{"formula": "BeHgS2", "sg": "R3m, rhombohedral", "xc": "GGA-PBE", "volume [Å³ per atom]": 20.1}
{"formula": "In2Ga2P3Sb", "sg": "Amm2", "xc": "PET-OMat-S (machine-learned potential)", "volume [Å³ per atom]": 25.8}
{"formula": "Mo2SSe3", "sg": "P-3m1", "case": "P-3m1 order with 5% unlike pairs", "xc": "GFN1-xTB (tight binding)", "remark": "doubtful: it relaxed to a cell whose proportions differ from the given one's by over 8%", "volume [Å³ per atom]": 19.7}
{"formula": "MoW5", "sg": "Cmmm, orthorhombic", "xc": "PET-OMat-S (machine-learned potential)", "volume [Å³ per atom]": 16.1}
{"formula": "tetragonal lanthanum oxide fluoride", "measured": "volume 16.32 Å³/atom (diffraction)", "xc": "LAK", "volume [Å³ per atom]": 16.3}
{"formula": "BiCrO8S2", "sg": "Aem2, orthorhombic", "xc": "PBE+U", "volume [Å³ per atom]": 14.0}
{"formula": "Cs2MnS2", "sg": "Ibam", "measured": "volume 33.54 Å³/atom (diffraction)", "xc": "MACE-MPA-0 (machine-learned potential)", "remark": "not the ground state", "volume [Å³ per atom]": 34.2}
{"formula": "AsIn3PSb", "sg": "Cm, monoclinic", "xc": "GGA-PBEsol", "volume [Å³ per atom]": 29.0}
{"formula": "ordered SnS0.5Te0.5", "sg": "R-3m, rhombohedral", "xc": "DFT-LDA", "volume [Å³ per atom]": 26.6}
{"formula": "ordered W0.875Mo0.125", "sg": "C2/m, monoclinic", "case": "-0.8% uniaxial strain along [010]", "xc": "EAM (force field)", "volume [Å³ per atom]": 15.8}
{"formula": "SrNi2As2", "sg": "I4/mmm", "case": "+2.4% biaxial strain in the (001) plane", "xc": "RPBE", "volume [Å³ per atom]": 19.2}
{"formula": "ordered Ge0.75Si0.25", "sg": "R-3m, rhombohedral", "case": "+2% biaxial strain in the (0001) plane", "xc": "Tersoff (force field)", "volume [Å³ per atom]": 22.6}
{"formula": "Pb6SnS7", "sg": "R-3", "case": "-1% uniaxial strain along [11-20]", "xc": "PET-OMAD-S (machine-learned potential)", "volume [Å³ per atom]": 25.3}
{"formula": "CHf2N4Zr3", "sg": "R-3m, rhombohedral", "case": "-0.5% biaxial strain in the (0001) plane", "xc": "r²SCAN", "volume [Å³ per atom]": 12.0}
{"formula": "manganous sulfide (MnS)", "sg": "R-3m, rhombohedral", "measured": "MnS (F-43m): volume 21.95 Å³/atom (diffraction)", "xc": "MACE-MPA-0 (machine-learned potential)", "volume [Å³ per atom]": 16.8}
{"formula": "Bi4S3Te3", "sg": "Cm", "case": "+0.8% biaxial strain in the (100) plane", "xc": "PET-OMat-S+D3(BJ) (machine-learned potential)", "volume [Å³ per atom]": 29.5}
{"formula": "disilver telluride (Ag2Te)", "sg": "Cmce, orthorhombic", "measured": "Ag2Te (P21/c): volume 22.56 Å³/atom (297 K, diffraction)", "xc": "SevenNet-0 (machine-learned potential)", "volume [Å³ per atom]": 24.5}
{"formula": "ordered Sn0.875Ge0.125", "sg": "P-43m, cubic", "xc": "GGA-PBE", "volume [Å³ per atom]": 35.1}
{"formula": "calcite-type InBO3", "sg": "R-3c", "measured": "volume 10.36 Å³/atom (296 K, diffraction)", "xc": "MACE-MPA-0 (machine-learned potential)", "volume [Å³ per atom]": 10.9}
{"formula": "CaO9Sr2Ti3", "sg": "P4/mmm, tetragonal", "xc": "PET-MAD-S 1.6 (machine-learned potential)", "volume [Å³ per atom]": 11.7}
{"formula": "Co2MnPd", "sg": "P4mm, tetragonal", "case": "+2% uniaxial strain along [110]", "xc": "PET-OMat-S (machine-learned potential)", "volume [Å³ per atom]": 12.9}
{"formula": "Ga3Al2P5", "sg": "R3m", "xc": "GGA-PBE", "volume [Å³ per atom]": 20.9}
{"formula": "lutetium(III) fluoride (LuF3)", "sg": "P-3m1, trigonal", "case": "at 12 GPa", "xc": "PET-OMat-S+D3(BJ) (machine-learned potential)", "volume [Å³ per atom]": 12.2}
{"formula": "WZ indium monoarsenide", "case": "+0.5% biaxial strain in the (0001) plane", "measured": "unstrained InAs (F-43m): volume 27.79 Å³/atom (diffraction)", "xc": "GFN1-xTB (tight binding)", "volume [Å³ per atom]": 28.3}
{"formula": "Al2GaSb3", "sg": "Cc, monoclinic", "xc": "GGA-PBEsol", "volume [Å³ per atom]": 29.1}
{"formula": "GaInMgO4", "sg": "R3m, rhombohedral", "case": "+0.5% uniaxial strain along [0001]", "xc": "PET-MAD-S 1.6 (machine-learned potential)", "volume [Å³ per atom]": 11.6}
{"formula": "ordered Cs0.5Rb0.5SrI3", "sg": "P4/mmm, tetragonal", "case": "at 1 GPa", "xc": "GGA-PBEsol", "volume [Å³ per atom]": 47.9}
{"formula": "Fe3Co2Ni", "sg": "Cmmm", "case": "+1.5% uniaxial strain along [100]", "xc": "PET-OMat-S (machine-learned potential)", "volume [Å³ per atom]": 11.5}
{"formula": "Mg5O6Zn", "sg": "C2/m, monoclinic", "case": "+1% biaxial strain in the (001) plane", "xc": "GGA-PBE", "volume [Å³ per atom]": 9.8}
{"formula": "ordered BaHf0.5Ti0.5O3", "sg": "Fm-3m, cubic", "xc": "GGA-PBE", "volume [Å³ per atom]": 13.8}
{"formula": "ordered Hg0.5Zn0.5O", "sg": "P3m1, trigonal", "xc": "vdW-DF-cx", "volume [Å³ per atom]": 13.9}
{"formula": "rutile ZnF2", "sg": "P42/mnm", "case": "-1.5% uniaxial strain along [001]", "measured": "unstrained ZnF2 (P42/mnm): volume 11.56 Å³/atom (diffraction)", "xc": "GGA-PBE", "volume [Å³ per atom]": 12.1}